Computed values

- InGaS3 (indium gallium sulfide) [P61]: HSE06 hybrid DFT calculated band gap 3.27 eV; vs measured: band gap = 2.73 eV (imaging spectroscopic ellipsometry)